Calculations on pyrochroite MnH2O2 (P-3m1) with rev-vdW-DF2 (remark: not the ground state) yield a volume of 8.8 Å3/atom. When MnH2O2 (P-3m1) is measured, the volume is 8.20 Å³/atom (300 K, diffraction).

Calculations on orthorhombic strontium hafnate (Pnma) with PET-OMat-S (machine-learned potential) yield a volume of 13.9 Å3/atom.

Calculations on Mn6AuGaC2 (P4/mmm) (+0.5% biaxial strain in the (100) plane) with SevenNet-l3i5 (machine-learned potential) yield a volume of 12.0 Å3/atom.

With PBEsol, we obtain for NiAs-type titanium monosulfide (+1.6% uniaxial strain along [0001]) a volume of 14.4 Å3/atom. In the lab, unstrained TiS (P63/mmc) shows a volume of 15.18 Å³/atom (diffraction).

With LDA, we obtain for InSbSeTe2 (R3m) a volume of 28.3 Å3/atom.

Calculations on cubic rhenium trioxide (started as Pm-3m) with MACE-MPA-0 (machine-learned potential) yield a volume of 13.6 Å3/atom. In the lab, it shows a volume of 13.02 Å³/atom (diffraction).

Calculations on Ruddlesden–Popper Li2SrNb2O7 (I4/mmm) (+1% biaxial strain in the (001) plane) with PET-OMat-S (machine-learned potential) yield a volume of 12.4 Å3/atom. As measured, unstrained Li2SrNb2O7 (I4/mmm) has a volume of 11.76 Å³/atom (diffraction).

With LDA, we obtain for TiSnS4 (Pc) a volume of 18.5 Å3/atom.

Calculations on CsCl-type ruthenium monosilicide with PBE yield a volume of 12.7 Å3/atom.

Calculations on Zr4AlSiC2 (Pm) (at 20 GPa) with PBEsol yield a volume of 14.4 Å3/atom.

Calculations on C14 NbCo2 (P63/mmc) with PBEsol (remark: doubtful) yield a volume of 12.3 Å3/atom. As measured, NbCo2 (Fd-3m) has a volume of 12.95 Å³/atom (diffraction).

Calculations on SnGe2Se3 (P-3m1) with PBEsol yield a volume of 23.0 Å3/atom.

With PBEsol, we obtain for TaNbCN (Pmm2) (+1.2% biaxial strain in the (010) plane) a volume of 11.1 Å3/atom.

With PBE, we obtain for Y2InN3 (Immm) a volume of 14.2 Å3/atom.

With PET-OMAD-S (machine-learned potential), we obtain for MgCo6P4 (P-6m2) a volume of 11.0 Å3/atom. In experiments on it, the volume is 11.62 Å³/atom (diffraction).

With SCAN, we obtain for rhombohedral Bi (R-3m) a volume of 35.2 Å3/atom. As measured, it has a volume of 34.99 Å³/atom (4 K, diffraction).